Computed values

Mg$_{3}$BN$_{3}$ (P4/mmm, No. 123), +1% biaxial strain parallel to (001) | MACE-MPA-0 (machine-learned potential) | volume: 11.1 Å³ per atom; vs experimental value: unstrained Mg3BN3 (P63/mmc): volume = 12.46 Å³/atom (diffraction)
CuGaSeTe (I2$_{1}$2$_{1}$2$_{1}$, No. 24) | SevenNet-l3i5 (machine-learned potential) | volume: 25.3 Å³ per atom
GaNbO$_{4}$ (C2/m, No. 12) | r2SCAN+D3(BJ)-ATM | volume: 12.4 Å³ per atom; vs experimental value: GaNbO4 (C2): volume = 12.59 Å³/atom (diffraction)
Ga$_{2}$AlBN$_{4}$ (P3m1, No. 156) | vdW-DF3-opt1 | volume: 9.9 Å³ per atom
ordered Ba$_{0.5}$Ca$_{0.5}$S$_{2}$ (P2/c, No. 13) | r²SCAN | volume: 26.6 Å³ per atom
delafossite ScCuO2 (R-3m) | PET-OMat-S (machine-learned potential) | volume: 13.1 Å³ per atom; vs experimental value: volume = 12.75 Å³/atom (diffraction)
CrB-type TaB | MS0 | volume: 11.1 Å³ per atom; vs experimental value: volume = 11.21 Å³/atom (diffraction)
B$_{4}$PAsSb$_{2}$ (I-42m, No. 121), +3% biaxial strain parallel to (001) | TM | volume: 15.5 Å³ per atom